IrNi3Ge2Si2 (space group Pm, no. 6), (100) biaxial strain, ε = +4.5% / r2SCAN / DOS within ~0.2 eV of E_F: 0.358 states/eV per atom
AlB2N2P (space group P3m1, no. 156) / PBEsol (remark: doubtful) / ε_s: 10.6
C1b NiMnSb, at 15 gigapascals / PBE / total magnetic moment per atom: 1.32 μB per atom [experiment: NiMnSb (C1_b half-Heusler, F-43m) at ambient pressure: saturation moment per atom 1.33 μB]
MgZnAl4O8 (space group F-43m, no. 216), (111) biaxial strain, ε = -0.75% / rigid-ion Morse (force field) / total energy per atom referenced to zero strain: 1.413 meV per atom / half-trace of the in-plane stress tensor (compression negative): -3.260 GPa
half-Heusler YPtBi, -2% [111] uniaxial strain / optB88-vdW (remark: without LO-TO splitting) / highest phonon wavenumber at q = 0 (without LO–TO splitting): 162 1/cm
LiVF3 (space group P63/mmc) / HSE06 (remark: not the ground state) / total magnetic moment per atom: 0.60 μB per atom
LaYLu2O6 (space group P-3m1, no. 164) / PBE / electron effective mass m*: 0.43 mₑ
In2GaAlN4 (space group Pm, no. 6) / PBE / volume: 13.6 Å³ per atom
NbTa2C2Si (space group P-3m1, no. 164) / PBE (remark: doubtful: it includes the strain energy of another functional's geometry) / E_form: -0.48 eV/atom
AlGa2P3 (space group Cc, no. 9) / LDA / volume: 19.8 Å³ per atom
Hf2TiNiSi8 (space group Pm), +3% biaxial strain in the (001) plane / PBEsol / volume: 15.3 Å³ per atom
CdZn4S5 (space group P3m1, no. 156) / PET-OMat-S (machine-learned potential) / volume: 21.3 Å³ per atom
PbZrBr6, ultrathin sheet, biaxially strained in plane by -1.5% / r2SCAN / CBM depth below vacuum: 4.20 eV
ZnSiN2 (space group P-6m2, no. 187) / SevenNet-0 (machine-learned potential) / lowest q = 0 optical phonon frequency ν_opt (minus sign if imaginary): -374.8 1/cm
orthorhombic tridymite (SiO2) (space group C2221, no. 20) / PBE (remark: without LO-TO splitting) / highest phonon wavenumber at q = 0 (without LO–TO splitting): 1220 1/cm [experiment: SiO2 (rutile (stishovite), P42/mnm): highest zone-centre phonon 967 cm⁻¹ (Raman scattering)]
Mg2Cd2ZnHgTe6 (space group P1, no. 1), 50% unlike-species pairs, C2 ordering / LDA / volume: 31.7 Å³ per atom
HfZrSe2Te2, ultrathin sheet / PBE / E_form: -1.11 eV/atom
Ge2BiSbSe5 (space group Cm, no. 8) / PET-OMat-S (machine-learned potential) / volume: 28.0 Å³ per atom
Hf4CP3 (space group Pmmm) / PBE / volume: 16.6 Å³ per atom
Bi-I / PBE / largest normal-mode wavenumber at the simulation cell's Brillouin-zone center: 100.9 1/cm
Zr2Rh (space group I4/mcm, no. 140), (001) biaxial strain, ε = -1.5% / PBEsol / DOS within ~0.2 eV of E_F: 1.293 states/eV per atom / total energy per atom referenced to zero strain: 6.289 meV per atom / half-trace of the in-plane stress tensor (compression negative): -3.759 GPa
Au4InSn (space group R3, no. 146) / PBEsol / E_form: -0.10 eV/atom
LaPd2Ge2 (space group I4/mmm, no. 139) / SevenNet-0 (machine-learned potential) / volume: 19.9 Å³ per atom
NbTiSi4 (space group C2/m, no. 12), (001) biaxial strain, ε = +1.5% / PET-OMat-S (machine-learned potential) / volume: 15.0 Å³ per atom